{"compound": "LiMnO2 (lithium manganese(III) oxide)", "space_group": "R3m", "measured": "LiMnO2 (Pmmn): formation enthalpy -839.4 kJ/mol, or -2.175 eV/atom (powder, 300 K)", "method": "PBE", "remark": "not the ground state", "enthalpy of formation [eV atom⁻¹]": -1.74}
{"compound": "Sc3Hf", "space_group": "P-6m2", "method": "RPBE", "enthalpy of formation [eV atom⁻¹]": 0.01}
{"compound": "Nb2LiKO6", "space_group": "R32", "method": "PBE", "remark": "doubtful: it includes the strain energy of another functional's geometry", "enthalpy of formation [eV atom⁻¹]": -2.48}
{"compound": "PtCo", "space_group": "Pm-3m", "measured": "PtCo (P4/mmm): formation enthalpy -25 kJ/mol (thermochemical compilation)", "method": "PBEsol", "enthalpy of formation [eV atom⁻¹]": 0.12}
{"compound": "NbRhCoAg", "space_group": "Pmmm", "method": "PBEsol", "enthalpy of formation [eV atom⁻¹]": -0.05}
{"compound": "ZnMgO2", "space_group": "Pmc21", "method": "WC", "enthalpy of formation [eV atom⁻¹]": -2.23}
{"compound": "Hg4S2SeTe", "space_group": "P3m1", "system": "P3m1 ordered phase, 10% dissimilar pairs", "method": "PBE", "remark": "doubtful: it includes the strain energy of another functional's geometry", "enthalpy of formation [eV atom⁻¹]": -0.16}
{"compound": "KNbO3 (potassium niobate)", "space_group": "Amm2", "measured": "formation enthalpy -1336 kJ/mol (orthorhombic perovskite, powder, 298 K, oxide melt solution calorimetry with thermochemical cycle)", "method": "PBE", "enthalpy of formation [eV atom⁻¹]": -2.55}